compound; symmetry; theory; E_f [eV atom⁻¹]; expt.
Hg₄ZnTeS₄; I-4m2; r2SCAN+rVV10; -0.31; -
Y₂Zr₂N₃; R-3m; r²SCAN; -1.61; -
Ag2CdSnSeS3; Cm; r²SCAN; -0.44; -
Nb48NiSi15; P1; r²SCAN; -0.45; -
Ba2Bi; I4/mmm; r²SCAN; -0.99; -
Ag18CuN6Se5O18; P3; r²SCAN; -0.02; -
ScAuIn; F-43m; r²SCAN; -0.68; -
perovskite erbium ferrite; -; r²SCAN; -2.86; formation enthalpy -1397 kJ/mol (compiled experimental thermochemistry)
Li3BaIn9; C2/m; r²SCAN; -0.33; -
Ta₁₁Al₄; P2/m; r²SCAN; -0.22; -
Ca₃Ta₄O₁₂F₂; R-3m; r²SCAN; -3.41; -
thortveitite-type magnesium diarsenate; -; r²SCAN; -2.05; -
α-Al₄SiC₄; -; r²SCAN; -0.19; -
Sr₂IrSi; Pnma; r²SCAN; -0.57; -
La9Bi5O5; P4/n; r2SCAN+rVV10; -2.38; -
double perovskite Ca₂ScSbO₆; -; r²SCAN; -2.97; -
Dy₂Ir₂Be; C2/c; r²SCAN; -0.84; -
half-Heusler LuNiSb; -; r²SCAN; -0.96; -
Ir7MoN16; P1; r²SCAN; 0.29; -
Gd₅Sb₃; P6₃/mcm; r2SCAN+rVV10; -1.12; formation enthalpy -880 kJ/mol, or -1.14 eV/atom (powder, 300 K, calorimetry)
MgNiSnO4; Imma; r²SCAN; -1.99; -
BaPdAs₂; Cmcm; r²SCAN; -0.93; -
Nb5Se2S2; C2/m; r2SCAN+rVV10; -0.94; -
Zr4MnCu; P4/mcc; r²SCAN; -0.05; -